With r2SCAN+U, we obtain for barium iron oxide (BaFe2O4) (Cmc21) a volume of 16 Å³/atom. When BaFe2O4 (Cmc21) is measured, the volume is 15.47 Å³/atom (diffraction).
Calculations on indium tin telluride (InSn2Te3) (P-3m1) with r2SCAN+rVV10 yield a volume of 31 Å³/atom.
Calculations on niobium vanadium oxide (NbV3O8) (Amm2) with r2SCAN+U yield a volume of 10 Å³/atom.
Calculations on yttrium zirconium nitride (YZrN2) (R-3m) with r2SCAN yield a volume of 13 Å³/atom.
With r2SCAN, we obtain for scandium indium telluride (Sc2InTe) (R-3m) a volume of 25 Å³/atom.
With r2SCAN, we obtain for yttrium nickel germanide (Y2NiGe) (P21/m) a volume of 22 Å³/atom.
Calculations on dolomite-type CaSn(BO3)2 with r2SCAN yield a volume of 11 Å³/atom. Measurements on CaSn(BO3)2 (R-3) find a volume of 10.96 Å³/atom (diffraction).
Calculations on the Y-Mg-Ag compound Y2MgAg3 (P-3m1) with r2SCAN yield a volume of 22 Å³/atom.
With r2SCAN, we obtain for Be2PbSiAs4 (I-4) a volume of 21 Å³/atom.
With HSE06, we obtain for Ag2Ga2Se3S (C2) a volume of 24 Å³/atom.
With r2SCAN, we obtain for Sc6Se2S3 (C2/m) a volume of 20 Å³/atom.
With r2SCAN, we obtain for β-La a volume of 37 Å³/atom. When La (Fm-3m) is measured, the volume is 37.13 Å³/atom (diffraction).
With r2SCAN+rVV10, we obtain for paraelectric PbBi2Nb2O9 a volume of 13 Å³/atom. Experiment gives PbBi2Nb2O9 (I4/mmm) a volume of 13.78 Å³/atom (diffraction).
Calculations on cesium tungsten oxide (Cs2WO4) (Pnma) with HSE06 yield a volume of 25 Å³/atom.
With r2SCAN, we obtain for cobalt aluminum germanide (Co2Al2Ge) (P-3m1) a volume of 13 Å³/atom.
With r2SCAN+U, we obtain for NaNiCo3O8 (C2/m) a volume of 12 Å³/atom.
Calculations on AlSbO3 (R3m) with HSE06 yield a volume of 11 Å³/atom.
Calculations on cesium telluride (CsTe4) (P21/c) with HSEsol yield a volume of 40 Å³/atom.
Calculations on Cd2ZnS3 (Imm2) with r2SCAN yield a volume of 23 Å³/atom.
With r2SCAN, we obtain for ZnO (F-43m) a volume of 12 Å³/atom. When ZnO (P63mc) is measured, the volume is 11.90 Å³/atom (293 K, diffraction).
With HSE06+D3, we obtain for lithium rhodium hydride (Li3RhH4) (Cmcm) a volume of 8 Å³/atom.
Calculations on silver chromium telluride (AgCr2Te4) (Fd-3m) with r2SCAN yield a volume of 27 Å³/atom. In the lab, it shows a volume of 26.25 Å³/atom (diffraction).
Calculations on La2CuInS5 (Pnma) with HSE06 yield a volume of 22 Å³/atom.
With HSE06, we obtain for bismuth indium sulfide (Bi3In5S12) (P-1) a volume of 23 Å³/atom.